First-principles data

- Ba2Tb2Mn4O11 [Ibam]: r2SCAN+U electron density-of-states effective mass 3.9 mₑ, conduction band effective density of states N_c at room temperature 2e+20 per cm³, energy of the next same-spin conduction band above the lowest conduction band 0.03 eV, hole effective mass m_p* 0.99 mₑ, m*_DOS,h 4.6 mₑ, VB effective density of states at room temperature 2.5e+20 per cm³
- tungstenite (WS2) [P6_3/mmc]: r2SCAN+rVV10 electron density-of-states effective mass 1.8 mₑ, conduction band effective density of states N_c at room temperature 6.1e+19 per cm³, spacing of the two lowest CBs 0.61 eV, hole effective mass m_p* 0.67 mₑ, m*_DOS,h 0.67 mₑ, VB effective density of states at room temperature 1.4e+19 per cm³; vs experimental value: WS2 (single layer, P63/mmc): hole mass 0.4 m_e (monolayer, film, 110 K, ARPES)
- MgZr4O9 [C2/m]: r2SCAN electron density-of-states effective mass 2.8 mₑ, conduction band effective density of states N_c at room temperature 1.2e+20 per cm³, spacing of the two lowest CBs 0.36 eV, hole effective mass m_p* 10 mₑ, m*_DOS,h 5.5 mₑ, VB effective density of states at room temperature 3.3e+20 per cm³
- Ba2Cu(PO4)2 [C2/m]: r2SCAN electron density-of-states effective mass 13 mₑ, conduction band effective density of states N_c at room temperature 1.2e+21 per cm³, energy of the next same-spin conduction band above the lowest conduction band 2.70 eV, hole effective mass m_p* 15 mₑ, m*_DOS,h 11 mₑ, VB effective density of states at room temperature 9.4e+20 per cm³
- Na6CoF8 [Fm-3m]: r2SCAN+U electron density-of-states effective mass 24 mₑ, conduction band effective density of states N_c at room temperature 2.9e+21 per cm³, energy of the next same-spin conduction band above the lowest conduction band 0.65 eV, separation between E_c↑ and E_c↓ 0.53 eV, m*_DOS,h 29 mₑ, VB effective density of states at room temperature 3.9e+21 per cm³
- Gd6RhCl10 [P-1]: r2SCAN+rVV10 electron density-of-states effective mass 8.3 mₑ, conduction band effective density of states N_c at room temperature 6e+20 per cm³, energy of the next same-spin conduction band above the lowest conduction band 0.26 eV, hole effective mass m_p* 2.7 mₑ, m*_DOS,h 2.9 mₑ, VB effective density of states at room temperature 1.3e+20 per cm³
- SrPbSn2Br8 [P2/m]: r2SCAN+rVV10 electron density-of-states effective mass 1.3 mₑ, conduction band effective density of states N_c at room temperature 3.8e+19 per cm³, spacing of the two lowest CBs 0.31 eV, hole effective mass m_p* 0.87 mₑ, m*_DOS,h 0.87 mₑ, VB effective density of states at room temperature 2.1e+19 per cm³
- Li7NpSe6 [R3]: r2SCAN electron density-of-states effective mass 5.8 mₑ, conduction band effective density of states N_c at room temperature 3.5e+20 per cm³, energy of the next same-spin conduction band above the lowest conduction band 0.04 eV, hole effective mass m_p* 2.8 mₑ, m*_DOS,h 3.7 mₑ, VB effective density of states at room temperature 1.8e+20 per cm³
- CsLiCrO4 [P2_1/c]: r2SCAN electron density-of-states effective mass 15 mₑ, conduction band effective density of states N_c at room temperature 1.4e+21 per cm³, spacing of the two lowest CBs 0.00 eV, hole effective mass m_p* 13 mₑ, m*_DOS,h 11 mₑ, VB effective density of states at room temperature 9.3e+20 per cm³
- AgSbSe2 [C2/c]: r2SCAN+rVV10 electron density-of-states effective mass 0.69 mₑ, conduction band effective density of states N_c at room temperature 1.4e+19 per cm³, spacing of the two lowest CBs 0.33 eV, hole effective mass m_p* 0.33 mₑ, m*_DOS,h 1.1 mₑ, VB effective density of states at room temperature 2.9e+19 per cm³
- NaCaAsO4 [Pnma]: r2SCAN electron density-of-states effective mass 0.49 mₑ, conduction band effective density of states N_c at room temperature 8.7e+18 per cm³, spacing of the two lowest CBs 1.16 eV, hole effective mass m_p* 6.8 mₑ, m*_DOS,h 9.3 mₑ, VB effective density of states at room temperature 7.2e+20 per cm³
- Fr2AgCl5 [I4mm]: r2SCAN+rVV10 electron density-of-states effective mass 9.3 mₑ, conduction band effective density of states N_c at room temperature 7.1e+20 per cm³, spacing of the two lowest CBs 4.14 eV, hole effective mass m_p* 2.2 mₑ, m*_DOS,h 2.6 mₑ, VB effective density of states at room temperature 1.1e+20 per cm³
- Rb2NpSnSe4 [P2/m]: r2SCAN+rVV10 electron density-of-states effective mass 9.4 mₑ, conduction band effective density of states N_c at room temperature 7.2e+20 per cm³, energy of the next same-spin conduction band above the lowest conduction band 0.00 eV, hole effective mass m_p* 0.82 mₑ, m*_DOS,h 1.1 mₑ, VB effective density of states at room temperature 2.8e+19 per cm³
- C9H8N4 [P4_2/n]: r2SCAN+rVV10 electron density-of-states effective mass 3.2 mₑ, conduction band effective density of states N_c at room temperature 1.4e+20 per cm³, spacing of the two lowest CBs 0.00 eV, hole effective mass m_p* 11 mₑ, m*_DOS,h 18 mₑ, VB effective density of states at room temperature 1.9e+21 per cm³
- Na2SrAsH [P4/mmm]: r2SCAN electron density-of-states effective mass 0.76 mₑ, conduction band effective density of states N_c at room temperature 1.7e+19 per cm³, spacing of the two lowest CBs 0.00 eV, hole effective mass m_p* 0.47 mₑ, m*_DOS,h 1.2 mₑ, VB effective density of states at room temperature 3.3e+19 per cm³
- CuP4S3I [Cmce]: r2SCAN+rVV10 electron density-of-states effective mass 2.8 mₑ, conduction band effective density of states N_c at room temperature 1.2e+20 per cm³, spacing of the two lowest CBs 0.23 eV, hole effective mass m_p* 1.8 mₑ, m*_DOS,h 1.8 mₑ, VB effective density of states at room temperature 6.2e+19 per cm³
- CaPb3Br8 [R-3m]: r2SCAN+rVV10 electron density-of-states effective mass 1.5 mₑ, conduction band effective density of states N_c at room temperature 4.5e+19 per cm³, spacing of the two lowest CBs 0.50 eV, hole effective mass m_p* 1.3 mₑ, m*_DOS,h 3.3 mₑ, VB effective density of states at room temperature 1.5e+20 per cm³
- AcInTe2 [R-3m]: r2SCAN+rVV10 electron density-of-states effective mass 1.4 mₑ, conduction band effective density of states N_c at room temperature 4.3e+19 per cm³, spacing of the two lowest CBs 0.88 eV, hole effective mass m_p* 0.23 mₑ, m*_DOS,h 0.22 mₑ, VB effective density of states at room temperature 2.5e+18 per cm³
- Cs4SBrF [P21/m]: r2SCAN+rVV10 electron density-of-states effective mass 0.47 mₑ, conduction band effective density of states N_c at room temperature 8e+18 per cm³, spacing of the two lowest CBs 0.95 eV, hole effective mass m_p* 24 mₑ, m*_DOS,h 17 mₑ, VB effective density of states at room temperature 1.7e+21 per cm³
- Na2NpPuN4 [P2/m]: r2SCAN electron density-of-states effective mass 0.87 mₑ, conduction band effective density of states N_c at room temperature 2e+19 per cm³, energy of the next same-spin conduction band above the lowest conduction band 0.08 eV, separation between E_c↑ and E_c↓ 0.91 eV, hole effective mass m_p* 3.2 mₑ, m*_DOS,h 2.6 mₑ
- NaTl3Pa2Te6 [C2/m]: r2SCAN+rVV10 electron density-of-states effective mass 2.6 mₑ, conduction band effective density of states N_c at room temperature 1.1e+20 per cm³, energy of the next same-spin conduction band above the lowest conduction band 0.07 eV, m*_DOS,h 19 mₑ, VB effective density of states at room temperature 2.1e+21 per cm³, ΔE to next VB (same spin) 0.03 eV
- KMoSbO5 [P2_1/c]: r2SCAN electron density-of-states effective mass 8.6 mₑ, conduction band effective density of states N_c at room temperature 6.3e+20 per cm³, spacing of the two lowest CBs 0.00 eV, hole effective mass m_p* 9.9 mₑ, m*_DOS,h 11 mₑ, VB effective density of states at room temperature 9.2e+20 per cm³
- Sr6Bi2AsP [P2_1/c]: r2SCAN+rVV10 electron density-of-states effective mass 0.15 mₑ, conduction band effective density of states N_c at room temperature 1.5e+18 per cm³, spacing of the two lowest CBs 0.48 eV, hole effective mass m_p* 1.1 mₑ, m*_DOS,h 1.1 mₑ, VB effective density of states at room temperature 3e+19 per cm³
- Li2Sr4Al2Ta2ON8 [P21/c]: r2SCAN electron density-of-states effective mass 0.49 mₑ, conduction band effective density of states N_c at room temperature 8.7e+18 per cm³, spacing of the two lowest CBs 0.35 eV, hole effective mass m_p* 2.4 mₑ, m*_DOS,h 2.4 mₑ, VB effective density of states at room temperature 9.4e+19 per cm³
- Rb3La2NpSe6 [C2/m]: r2SCAN+rVV10 electron density-of-states effective mass 0.88 mₑ, conduction band effective density of states N_c at room temperature 2.1e+19 per cm³, energy of the next same-spin conduction band above the lowest conduction band 0.24 eV, separation between E_c↑ and E_c↓ 0.14 eV, hole effective mass m_p* 4.2 mₑ, m*_DOS,h 3.4 mₑ
- LaAl3AmO7 [P21]: r2SCAN electron density-of-states effective mass 0.38 mₑ, conduction band effective density of states N_c at room temperature 5.9e+18 per cm³, energy of the next same-spin conduction band above the lowest conduction band 0.94 eV, separation between E_c↑ and E_c↓ 0.20 eV, hole effective mass m_p* 41 mₑ, m*_DOS,h 17 mₑ
- Ag2VO2(AsO4) [P-1]: r2SCAN electron density-of-states effective mass 6.9 mₑ, conduction band effective density of states N_c at room temperature 4.5e+20 per cm³, spacing of the two lowest CBs 0.18 eV, hole effective mass m_p* 5.2 mₑ, m*_DOS,h 8.2 mₑ, VB effective density of states at room temperature 5.9e+20 per cm³
- Sr6N2Te3 [I4/mmm]: r2SCAN+rVV10 electron density-of-states effective mass 1.1 mₑ, conduction band effective density of states N_c at room temperature 2.8e+19 per cm³, spacing of the two lowest CBs 0.05 eV, hole effective mass m_p* 1.2 mₑ, m*_DOS,h 4.3 mₑ, VB effective density of states at room temperature 2.2e+20 per cm³
- Mg9Si5 [R-3]: r2SCAN electron density-of-states effective mass 0.69 mₑ, conduction band effective density of states N_c at room temperature 1.4e+19 per cm³, spacing of the two lowest CBs 0.20 eV, hole effective mass m_p* 0.31 mₑ, m*_DOS,h 0.63 mₑ, VB effective density of states at room temperature 1.3e+19 per cm³
- Ba4PdRe2O12 [C2/m]: r2SCAN electron density-of-states effective mass 2.5 mₑ, conduction band effective density of states N_c at room temperature 9.8e+19 per cm³, spacing of the two lowest CBs 0.13 eV, hole effective mass m_p* 5.1 mₑ, m*_DOS,h 6.7 mₑ, VB effective density of states at room temperature 4.3e+20 per cm³
- K2GeP2 [Ibam]: r2SCAN+rVV10 electron density-of-states effective mass 1.9 mₑ, conduction band effective density of states N_c at room temperature 6.4e+19 per cm³, spacing of the two lowest CBs 0.14 eV, hole effective mass m_p* 1.3 mₑ, m*_DOS,h 1.9 mₑ, VB effective density of states at room temperature 6.8e+19 per cm³
- Ba2SrNpO6 [P2_1/c]: r2SCAN electron density-of-states effective mass 15 mₑ, conduction band effective density of states N_c at room temperature 1.5e+21 per cm³, energy of the next same-spin conduction band above the lowest conduction band 0.00 eV, m*_DOS,h 33 mₑ, VB effective density of states at room temperature 4.8e+21 per cm³, ΔE to next VB (same spin) 0.00 eV